{"formula": "pyrite-type plumbic oxide", "sg": "No. 205", "xc": "HSE12s", "theoretical band gap [eV]": 0.00, "measured": "PbO2 (β, P42/mnm): optical gap = 1.7 eV"}
{"formula": "C6H4BBrO2", "sg": "No. 15", "case": "-1.5% (001) biaxial strain", "xc": "rVV10", "cell volume per atom [Å3/atom]": 11.3, "measured": "unstrained C6H4BBrO2 (C2/c): volume = 12.09 Å³/atom (120 K, diffraction)"}
{"formula": "WNi4", "sg": "I4/m", "xc": "rev-vdW-DF2", "remark": "doubtful: it includes the strain energy of another functional's geometry", "E_form [eV/atom]": -0.12}
{"formula": "La4AgZn2Al", "sg": "C2/m", "case": "C2/m order", "xc": "PET-OMAD-S (machine-learned potential)", "remark": "doubtful: it relaxed to a cell whose proportions differ from the given one's by over 8%", "E_form [eV/atom]": -0.36}
{"formula": "CsGdO2", "sg": "No. 194", "case": "+4.5% (0001) biaxial strain", "xc": "TM", "magnetic moment per atom [μB/atom]": 1.75}
{"formula": "In5GaAs3Sb3", "sg": "No. 156", "xc": "GGA-PBEsol", "cell volume per atom [Å3/atom]": 30.5}
{"formula": "In2ZrBr6", "sg": "No. 148", "xc": "r2SCAN+rVV10", "remark": "doubtful", "reciprocal of the direction-averaged inverse hole effective mass [m_0]": 0.958}
{"formula": "ZnTaNi2", "sg": "No. 123", "xc": "HSEsol", "lowest optical phonon frequency at Γ (imaginary shown as negative) [cm^-1]": 128.1}
{"formula": "SnPtO4", "sg": "Cmmm", "case": "+1.5% biaxial strain in the (100) plane, other dimensions held", "xc": "r2SCAN meta-GGA", "average nearest-neighbour interatomic distance [angstrom]": 2.024, "minimum distance from Pt to its nearest neighbors [angstrom]": 2.000, "longest Pt bond length in the first coordination shell [angstrom]": 2.042}
{"formula": "C8H6N2O2Te4", "sg": "No. 2", "case": "+3% (010) biaxial strain", "xc": "r2SCAN+D3(BJ)", "E_strained − E_unstrained [meV/atom]": 1.708, "avg. in-plane stress (+ = tension) [GPa]": 0.509}
{"formula": "C2H9N4O4P", "sg": "No. 9", "case": "P = 1 GPa", "xc": "r2SCAN+D3(BJ)", "remark": "doubtful", "reciprocal of the direction-averaged inverse hole effective mass [m_0]": 4.525}
{"formula": "InAlS2", "sg": "No. 122", "xc": "evGW0@r2SCAN", "theoretical min. direct gap [eV]": 3.074}
{"formula": "TiOsFeAl", "sg": "No. 216", "xc": "r2SCAN meta-GGA", "cell volume per atom [Å3/atom]": 13.4}
{"formula": "Co2VGeSi2", "sg": "No. 123", "xc": "r2SCAN meta-GGA", "magnetic moment per atom [μB/atom]": 0.11}
{"formula": "Ga2InPAs2", "sg": "No. 156", "xc": "GGA-PBEsol", "remark": "doubtful: the gap is so narrow that the bands may be crossed or inverted", "theoretical band gap [eV]": 0.10}
{"formula": "CrPt5", "sg": "No. 123", "case": "-0.5% (001) biaxial strain", "xc": "vdW-DF2", "magnetic moment per atom [μB/atom]": 0.17}
{"formula": "Mg2Ge2P3As", "sg": "C2", "case": "P1 order with 67% unlike pairs", "xc": "r2SCAN meta-GGA", "cell volume per atom [Å3/atom]": 22.7}
{"formula": "Ta5Mn4Co", "sg": "No. 123", "xc": "r2SCAN meta-GGA", "DOS within ~0.2 eV of E_F [states/eV per atom]": 0.280, "spin polarisation in the vicinity of the Fermi level [%]": 30.64, "largest local spin magnetic moment μ_spin [μ_B]": 1.589}
{"formula": "CdZn2Bi2", "sg": "No. 164", "xc": "GGA-PBEsol", "DOS within ~0.2 eV of E_F [states/eV per atom]": 0.328, "G_VRH [GPa]": 11.63, "Young's modulus (Voigt–Reuss–Hill average) [GPa]": 32.32, "elastic tensor component C11 [GPa]": 63.36, "elastic tensor component C12 [GPa]": 44.78, "elastic tensor component C13 [GPa]": 36.58}
{"formula": "ZnY2SnN4", "sg": "No. 121", "xc": "GGA-PBEsol", "lowest optical phonon frequency at Γ (imaginary shown as negative) [cm^-1]": 136.0}
{"formula": "NiCo6Ge", "sg": "P-6m2", "xc": "r2SCAN meta-GGA", "cell volume per atom [Å3/atom]": 11.0}
{"formula": "LiNbIrGa", "sg": "No. 216", "xc": "HSE12", "theoretical min. direct gap [eV]": 1.967, "reciprocal of the direction-averaged inverse hole effective mass [m_0]": 0.283}
{"formula": "PbGe3Te4", "sg": "No. 221", "xc": "vdW-DF2", "E_form [eV/atom]": -0.17}
{"formula": "UCo2Ni2Sn", "sg": "No. 44", "case": "+3.6% (100) biaxial strain", "xc": "GGA-PBEsol", "remark": "doubtful: the average over energy may be far from the value at the Fermi level itself, and can even change the other way", "DOS within ~0.2 eV of E_F [states/eV per atom]": 1.240}
{"formula": "C18H8B2N4O4", "sg": "No. 2", "case": "P = 3 GPa", "xc": "HSE06+D3(BJ)", "effective mass of electrons [m_0]": 2.03}
{"formula": "NbZnGa", "sg": "No. 194", "xc": "GGA-PBEsol", "cell volume per atom [Å3/atom]": 15.2}
{"formula": "HgPbZn2Te4", "sg": "No. 12", "xc": "PET-OMat-S (machine-learned potential)", "E_form [eV/atom]": -0.18}
{"formula": "MgRuCo2C", "sg": "No. 123", "case": "-1.5% (001) biaxial strain", "xc": "DFT-LDA", "DOS within ~0.2 eV of E_F [states/eV per atom]": 0.917, "largest local spin magnetic moment μ_spin [μ_B]": 0.000, "E_strained − E_unstrained [meV/atom]": 8.504, "avg. in-plane stress (+ = tension) [GPa]": -8.818}
{"formula": "Ti5Ir6Cu", "sg": "No. 71", "xc": "HSE06 hybrid DFT", "cell volume per atom [Å3/atom]": 14.5}
{"formula": "Fe5Co3PtNi", "sg": "P4mm", "case": "-1.5% uniaxial strain along [110]", "xc": "GGA-PBEsol", "⟨ε_⊥⟩ [%]": 0.550}
{"formula": "In3Ga2PSb4", "sg": "No. 44", "xc": "r2SCAN meta-GGA", "E_form [eV/atom]": -0.22}
{"formula": "C2H6Hg2O6S2", "sg": "No. 15", "case": "P = 1.5 GPa", "xc": "r2SCAN+D3(BJ)", "theoretical band gap [eV]": 3.54}